orthorhombic CuGeAlAs2 [Pmmm, no. 47] by SevenNet-l3i5 (machine-learned potential) → volume 20.7 Å³ per atom
rock-salt CaTe [Fm-3m, no. 225], uniaxial strain ε = +1% along [001] by PBEsol → volume 31.5 Å³ per atom; vs measured: unstrained CaTe (Fm-3m): volume 31.93 Å³/atom (diffraction)
zinc-blende ZnS [F-43m], at 6 GPa by PBE → volume 18.8 Å³ per atom; vs measured: ZnS (F-43m) at ambient pressure: volume 20.51 Å³/atom (diffraction)
cubic GaN, uniaxial strain ε = +2.25% along [111] by MACE-MPA-0+D3(BJ) (machine-learned potential) → volume 11.6 Å³ per atom; vs measured: unstrained GaN (P63mc): volume 11.52 Å³/atom (diffraction)
cuprite Cu2O by rigid-ion Morse (force field) → volume 13.0 Å³ per atom; vs measured: volume 12.96 Å³/atom (diffraction)
rhombohedral AuAlO2 [R-3m, no. 166], at 3 gigapascals by PBE+D3 → volume 10.8 Å³ per atom
rhombohedral TaNb4C5 [R-3m, no. 166] by PET-OMat-S (machine-learned potential) → volume 11.4 Å³ per atom
VSi2 [I4/mmm] by optB88-vdW → volume 13.1 Å³ per atom; vs measured: VSi2 (P6422): volume 12.82 Å³/atom (diffraction)
tetragonal PbCdTe2 [I4/mcm, no. 140] by MACE-MPA-0 (machine-learned potential) → volume 31.1 Å³ per atom
cubic SrTiO3 [Pm-3m, no. 221] by PBE → volume 12.2 Å³ per atom; vs measured: volume 11.85 Å³/atom (diffraction)
rhombohedral In3Ga2P2As3 [R3m, no. 160] by GFN1-xTB (tight binding) → volume 25.3 Å³ per atom
NbSiC2 [P3m1], -1.2% uniaxial strain along [0001] by r2SCAN → volume 12.1 Å³ per atom
YbGeBiCl [R3m] by rev-vdW-DF2 → volume 28.7 Å³ per atom
monoclinic Zr3Si3N8 [C2, no. 5], at 8 gigapascals by r2SCAN → volume 11.4 Å³ per atom
hexagonal PtNi2Cu [P-6m2, no. 187] by PET-OMat-S (machine-learned potential) → volume 12.6 Å³ per atom
L12 TiPd3 by r2SCAN → volume 14.8 Å³ per atom; vs measured: volume 13.94 Å³/atom (diffraction)
tetragonal Sr2Cu3O4Br2 [I4/mmm, no. 139] by PBEsol → volume 18.0 Å³ per atom; vs measured: volume 18.22 Å³/atom (diffraction)
rock-salt ZnO [Fm-3m, no. 225] by AM05 → volume 9.7 Å³ per atom; vs measured: ZnO (P63mc): volume 11.90 Å³/atom (298 K, diffraction)
tetragonal Sr2Pd4As2SbP [P4mm, no. 99] by PBEsol → volume 20.2 Å³ per atom
Nb4Zn3Al6Si3 [Pmm2] by PBEsol → volume 15.0 Å³ per atom
cubic BaCaTi2O6 [Fm-3m, no. 225] by PBEsol → volume 12.0 Å³ per atom
cubic NiO, at 15 gigapascals by rigid-ion Morse (force field) → volume 8.6 Å³ per atom; vs measured: NiO (Fm-3m) at ambient pressure: volume 9.08 Å³/atom (diffraction)
trigonal CdHgS2 [P3m1, no. 156], uniaxial strain ε = +1% along [11-20] by PBEsol → volume 25.2 Å³ per atom
NaCl-type InTe, at 6 gigapascals by PET-OMat-S (machine-learned potential) → volume 27.9 Å³ per atom; vs measured: InTe (Fm-3m) at ambient pressure: volume 29.22 Å³/atom (diffraction)